Simulation summary

Calculations on HCoO₂ (space group Cmcm) with PET-OMat-S (machine-learned potential) yield a cell volume per atom of 8 Å³ per atom. In the lab, HCoO2 (P63/mmc) shows a volume of 7.77 Å³/atom (diffraction). With PBE, we obtain for Y₂InGaO₆ (yttrium indium gallium oxide) (space group P-6m2) (at 6 GPa) a unit-cell parameter a of 3.587 Å, a lattice parameter c of 11.81 Å, a theoretical density of 5.785 g cm⁻³, an average nearest-neighbor distance of 2.058 Å, a shortest O–neighbor distance in the first coordination shell of 1.861 Å and a maximum distance from O to its first-shell neighbors of 2.293 Å. Calculations on the Nb-Ru-Cu compound Nb₂RuCu (space group P4mm) with PBEsol yield a lowest q = 0 optical phonon frequency ν_opt (minus sign if imaginary) of 147.9 1/cm. Calculations on GaBP2 (space group P-4m2) with r2SCAN (remark: without LO-TO splitting) yield a highest optical phonon frequency at Γ of 680 1/cm. With LDA, we obtain for V₃InN₄ (vanadium indium nitride) (space group Pm-3m) (remark: not the ground state) a net magnetization of 0.0 Bohr magnetons per atom. Calculations on TaNb3As2Sb2 (space group Cm) with PBEsol yield an average DOS within approximately ±0.2 eV of the Fermi level of 0.234 states/eV per atom. With LDA, we obtain for SiO₂ (space group I4₁/amd) (remark: doubtful: it includes the strain energy of another functional's geometry) a formation energy of -3.0 eV/atom. When SiO2 (α) is measured, the formation enthalpy is -3.146 eV/atom (single crystal, 298.15 K, calorimetry). Calculations on HfZrO₄ (hafnium zirconium oxide) (space group Pc) ((001) in-plane biaxial strain of -1.5%) with BLYP yield an effective mass of electrons of 2.09 m_0. With PBEsol, we obtain for Hf₂Sn₂SeS₇ (space group P1) (remark: doubtful: the gap is so narrow that the bands may be inverted) an effective mass of electrons of 0.51 m_0. With PBE, we obtain for the Ru-Co-Ni-Al compound RuCoNi₂Al₄ (space group Pmmm) a calculated band gap E_g of 0.0 eV. Calculations on HfW₄C₅ (hafnium tungsten carbide) (space group R-3m) with r2SCAN yield a calculated band gap E_g of 0.0 eV. Calculations on the Co-Pt-Ni-Al compound CoPtNiAl (space group Pmmm) with PBEsol yield an average DOS within approximately ±0.2 eV of the Fermi level of 1.028 states/eV per atom, a Fermi-surface average of v_F of 2.380 10⁵ m/s, a spin polarization ratio near the Fermi energy of -57.30 %, a largest on-site spin moment of 1.223 μB, an isotropically averaged Drude plasma energy of 4.353 eV and a direction-averaged resistivity scaling figure of merit (ρ_0λ) of 8.666 10⁻¹⁶ Ω m². With PBE, we obtain for melonite (NiTe₂) an average DOS within approximately ±0.2 eV of the Fermi level of 0.529 states/eV per atom and a Fermi-surface average of v_F of 6.069 10⁵ m/s. With LDA, we obtain for SnGe (tin germanide) (space group P6₃mc) (+1.6% [11-20] uniaxial strain, lateral dimensions fixed) (remark: without LO-TO splitting) a highest optical phonon frequency at Γ of 235 1/cm. Calculations on HfZr₃O₈ (hafnium zirconium oxide) (space group P-4m2) with PW91 yield a calculated direct band gap of 4.106 eV. With r2SCAN, we obtain for NiSi2 (space group Fm-3m) an average DOS within approximately ±0.2 eV of the Fermi level of 0.280 states/eV per atom and a Fermi-surface average of v_F of 7.408 10⁵ m/s. Calculations on hexagonal BN ((0001) in-plane biaxial strain of +1.5%) with GFN1-xTB (tight binding) (remark: without LO-TO splitting) yield a highest optical phonon frequency at Γ of 1168 1/cm. Experimentally, unstrained BN (hexagonal, AA' stacking, P63/mmc) has a highest zone-centre phonon of 1366 cm⁻¹ (Raman spectroscopy). With r²SCAN+rVV10, we obtain for hexagonal Ge₂Bi₂Te₅ ((0001) in-plane biaxial strain of -0.5%) a strain component in the direction normal to (0001) of 0.523 %. Calculations on the Ag-Cu-Ni-Sn compound Ag₃Cu₂NiSn₂ (space group Pm) ((001) in-plane biaxial strain of -1.5%) with PBE yield a unit-cell parameter a of 4.962 Å, a unit-cell parameter b of 4.497 Å, a lattice parameter c of 5.955 Å, a theoretical density of 9.334 g cm⁻³, an average nearest-neighbor distance of 2.746 Å and a shortest Cu–neighbor distance in the first coordination shell of 2.691 Å. With MACE-MPA-0 (machine-learned potential), we obtain for Ta3CS2 (space group Amm2) (remark: doubtful: it relaxed to a cell whose proportions differ from the given one's by over 8%) a formation energy of -0.4 eV/atom. With PBE, we obtain for In2GaAlSb4 (space group Cm) a theoretical density of 5.087 g cm⁻³, an average nearest-neighbor distance of 2.742 Å, a unit-cell parameter a of 16.84 Å, a unit-cell parameter b of 4.534 Å, a lattice parameter c of 7.850 Å and a conventional unit cell angle β of 117.6 degrees. Calculations on Mg₂CdZn₃Se₆ (magnesium cadmium zinc selenide) (space group P3m1) with PBEsol yield a theoretical density of 4.674 g cm⁻³, an average nearest-neighbor distance of 2.488 Å, a unit-cell parameter a of 4.099 Å, a lattice parameter c of 20.29 Å and a mean distance d_avg of the 4 nearest atoms from the Se site of 2.520 Å. Calculations on the Pt-Fe compound PtFe₅ (space group P-3m1) (using the PtCu₅ cell parameters) with revPBE yield a net magnetization of 2.2 Bohr magnetons per atom. With SevenNet-l3i5 (machine-learned potential), we obtain for GeTaCSn (space group P3m1) (remark: doubtful: it relaxed to a cell whose proportions differ from the given one's by over 8%) a cell volume per atom of 19 Å³ per atom.